Task: estimate the PET-OMat-S+D3(BJ) (machine-learned potential) result for GeO4Si in Cmmm (+1% biaxial strain in the (001) plane).
Answer: volume per atom 8.8 Å³/atom

Q: What does PBE+D3(BJ) give for Bi2SSb2Se3Te2 in R3m?
A: The volume per atom is 28.4 Å³/atom.

Q: What does LDA give for GeN4Si2 in P2_1/m (-2% uniaxial strain along [100])?
A: The volume per atom is 10.8 Å³/atom.

Q: What does PBEsol give for delafossite AlCuO2 in R-3m (+1.6% biaxial strain in the (0001) plane)?
A: The minimum optical phonon frequency ω_min at the Γ point (imaginary modes negative) is 153.2 1/cm, the orientationally averaged electronic relative permittivity ε_r,∞ is 5.548 and the long-wavelength index of refraction (isotropic average) is 2.355.
Measurements on unstrained AlCuO2 (R-3m) find an electronic permittivity of 3.6 (single crystal, along c, refractive index from interference fringes).